- rhenium carbide (Re3C) (P-6m2): rVV10 electronic density of states near the Fermi level (within about 0.4 eV) 0.419 states/eV per atom
- Al3GaS3Se3 (R3): SevenNet-l3i5 (machine-learned potential) (remark: without LO-TO splitting) maximum zone-center phonon frequency (no LO-TO splitting) 356 cm^-1
- titanium vanadium tungsten nitride (TiVW2N4) (Amm2): PET-OMAD-S (machine-learned potential) lowest Γ-point phonon frequency excluding acoustic modes (imaginary reported as negative) 168.4 cm^-1
- Cu2CoSiS4 (I-42m): HISS (remark: not the ground state) theoretical band gap 2.50 eV
- ordered In0.2Ga0.8P (R3m): PET-OMat-S (machine-learned potential) atomic volume 22.0 Å³/atom
- Hf2ZrS3Se3 (P3m1), P = 0.5 GPa: rVV10 lowest Γ-point phonon frequency excluding acoustic modes (imaginary reported as negative) 20.40 cm^-1
- SiGe (Imm2), -0.8% biaxial strain in the (001) plane: GFN1-xTB (tight binding) (remark: without LO-TO splitting) maximum zone-center phonon frequency (no LO-TO splitting) 388 cm^-1 [observed: Si0.5Ge0.5 (diamond-type random alloy, Fd-3m): highest zone-centre phonon 490 cm⁻¹ (film, 300 K, Raman scattering)]
- CaPbSeO6 (P312): HSE06 (remark: without LO-TO splitting) maximum zone-center phonon frequency (no LO-TO splitting) 699 cm^-1
- tantalum ruthenium silicide (TaRuSi) (Cmcm): MACE-MPA-0 (machine-learned potential) atomic volume 15.0 Å³/atom
- intermetallic AuInSn2 (P4/mmm): HSE06 formation energy from the elements 0.02 eV per atom
- Si2CGe (P-4m2), at 7.5 GPa: PBEsol atomic volume 14.1 Å³/atom
- Cu2NiSiSe2Te2 (C2): HSE06 theoretical band gap 0.00 eV
- Ti4CN3 (Pmmm): HSE06 Debye temperature derived from elastic moduli 971.1 K
- RuNiRh (I4mm): r²SCAN atomic volume 12.6 Å³/atom
- francium yttrium selenide (FrYSe2) (R-3m): r2SCAN+D3(BJ)-ATM direction-averaged hole mass mh (harmonic mean) 0.494 mₑ
- barium lanthanum carbide (Ba3LaC4) (I4/mmm): PBEsol (remark: without LO-TO splitting) maximum zone-center phonon frequency (no LO-TO splitting) 444 cm^-1
- Ga6N5P (P31m): PBEsol aggregate shear-wave velocity VS 3.998 km s⁻¹, Debye temperature derived from elastic moduli 569.0 K
- intermetallic Ti6PdIn (Pm-3): rVV10 electronic density of states near the Fermi level (within about 0.2 eV) 1.397 states/eV per atom
- CaRh2GeP (I4mm), on the lattice of BaRh2GeP: BEEF-vdW electronic density of states near the Fermi level (within about 0.2 eV) 0.388 states/eV per atom
- barium vanadium nickel antimonide (BaVNiSb2) (I-4m2): LDA (remark: doubtful: it includes the strain energy of another functional's geometry) formation energy from the elements -0.39 eV per atom
- Ba4Te3O (Pm-3m): HSE06 theoretical minimum direct band gap 1.847 eV, direction-averaged hole mass mh (harmonic mean) 1.234 mₑ, modulus of rigidity (Hill average) 19.95 GPa, Hill-averaged Young's modulus 49.88 GPa, elastic constant C11 76.46 GPa, elastic constant C12 11.69 GPa
- barium thallium vanadium oxide (Ba2TlVO6) (I4/m): HSE06 (remark: doubtful) elastic constant C13 104.9 GPa, elastic constant C33 238.1 GPa, elastic constant C44 72.14 GPa, ν (Hill average) 0.297, aggregate compressional wave velocity VP 5.668 km s⁻¹, aggregate shear-wave velocity VS 3.044 km s⁻¹
- tantala (C2/m): r²SCAN (remark: doubtful: a label or description may not fit the structure that was computed) direction-averaged optical dielectric constant 3.536 [observed: Ta2O5 (phase not stated): electronic permittivity 4.84 (refractive index squared)]
- copper zinc iodide (Cu2ZnI4) (I-42m), uniaxial [100] strain of +1%: GFN1-xTB (tight binding) atomic volume 32.9 Å³/atom
- intermetallic Ti2RhAl5 (Cmmm): r²SCAN atomic volume 15.0 Å³/atom
- TaRu3Ga2 (P4/mmm): r²SCAN theoretical band gap 0.00 eV
- ordered Cd0.5Mg0.5S (Pmn2_1), uniaxial [001] strain of +2.4%: PBEsol strain energy per atom 1.231 meV/atom, uniaxial stress σ (positive in tension) 0.728 GPa
- KZn2BO3Cl2 (R32), (0001) in-plane biaxial strain of +1.5%: HSE06 unit cell dimension a 5.031 angstrom, lattice parameter c 26.36 angstrom, density 2.583 g/cm3, mean nearest-neighbour distance 1.915 angstrom, shortest center-to-vertex distance in the K coordination polyhedron 3.238 angstrom, longest K–neighbour distance in the first coordination sphere 3.238 angstrom [observed: unstrained KZn2BO3Cl2 (R32): a = 4.962, c = 26.386 Å (293 K, X-ray diffraction)]
- intermetallic CaCu2Sn2 (C2/m): MGGAC electronic density of states near the Fermi level (within about 0.2 eV) 0.337 states/eV per atom
- CaIn2Te4 (Cccm): LAK (remark: doubtful: it includes the strain energy of another functional's geometry) formation energy from the elements -0.77 eV per atom
- tin magnesium selenide (SnMgSe2) (P6_3mc): vdW-DF2 atomic volume 31.5 Å³/atom
- InGa3As4 (R3m): r²SCAN unit cell dimension a 4.084 angstrom, lattice parameter c 40.15 angstrom, density 5.359 g/cm3, mean nearest-neighbour distance 2.471 angstrom